Computed values

Sr₂HfTiSe₆ [P4mm], P = 1 GPa
functional: DFT-r2SCAN
cell volume per atom: 26.4 Å3/atom

VPtS₄ [P3̄m1]
functional: rev-vdW-DF2
cell volume per atom: 18.1 Å3/atom

Sn2BiNbO6 [R3], +3% uniaxial strain along [11-20]
functional: r²SCAN+rVV10
cell volume per atom: 17.6 Å3/atom

Nb₂Au [C2/m]
functional: DFT-r2SCAN
cell volume per atom: 17.8 Å3/atom

NiAs-type NbS [P6₃/mmc]
functional: DFT-PBEsol
cell volume per atom: 15.1 Å3/atom
experiment: volume 15.42 Å³/atom (diffraction)

In3Al3P2Sb3As [P1]
functional: DFT-PBEsol
cell volume per atom: 27.5 Å3/atom

Co₄Ni₃Ga [I4/mmm], under biaxial strain of -1% in the (001) plane
functional: DFT-PBEsol
cell volume per atom: 10.6 Å3/atom

Ba₂Pt₃HgSn₄ [P4̄m2]
functional: DFT (LDA)
cell volume per atom: 23.8 Å3/atom

ZrTe₃ [Cmcm], P = 4.5 GPa
functional: vdW-DF
cell volume per atom: 29.5 Å3/atom
experiment: ZrTe3 (P21/m) at ambient pressure: volume 28.95 Å³/atom (293 K, diffraction)

MgGeO₃ [P2₁/m]
functional: rev-vdW-DF2
cell volume per atom: 12.3 Å3/atom
experiment: MgGeO3 (C2/c): volume 10.88 Å³/atom (293 K, diffraction)

B2 YP
functional: DFT-PBEsol
cell volume per atom: 20.2 Å3/atom
experiment: YP (Fm-3m): volume 22.69 Å³/atom (diffraction)

WMoRuCo₅ [C2], uniaxially strained by -2.4% along [010]
functional: DFT-PBEsol
cell volume per atom: 11.5 Å3/atom